| Compound | Space group | System | Method | Cell volume per atom [Å³/atom] | experiment |
|---|---|---|---|---|---|
| Al8N2P4SbAs | Amm2 | -1.5% uniaxial strain along [001] | r2SCAN meta-GGA | 18.4 | - |
| HfHgN2 | P3m1 | - | DFT (PBEsol) | 13.8 | - |
| Al2Ba3In4 | C2/m | - | HSEsol | 31.2 | - |
| PbS2 | I4/mcm | - | r2SCAN meta-GGA | 23.8 | - |
| UPSe | P4/nmm | - | BEEF-vdW | 21.6 | volume = 21.30 Å³/atom (diffraction) |
| In7N2P5 | I-4m2 | - | LAK | 23.3 | - |
| Li6TeO6 (lithium orthotellurate) | R-3 | - | HSE06 hybrid DFT | 9.9 | volume = 9.69 Å³/atom (diffraction) |
| LaPbZr2 | Cmcm | - | WC | 27.5 | - |
| Cd2Hg2Se3Te | P3m1 | - | Stillinger-Weber (force field) | 29.4 | - |
| LiO6OsSb2 | R3 | - | DFT (PBEsol) | 12.2 | - |
| Hf5Ru3 | P4/mmm | - | HISS | 18.0 | - |
| NiRh5 | Cmmm | - | HSEsol | 12.8 | - |
| Ca2HfIr4Nb3 | C222 | P = 2 GPa | r2SCAN meta-GGA | 20.6 | - |
| Ba2CoO6P | Fm-3m | - | DFT (PBEsol) | 11.5 | - |
| InN (indium mononitride) | F-43m | P = 10 GPa | DFT (PBEsol) | 14.5 | InN (P63mc) at ambient pressure: volume = 15.39 Å³/atom (diffraction) |
| BaF6MnZn | P312 | - | r2SCAN meta-GGA | 16.0 | - |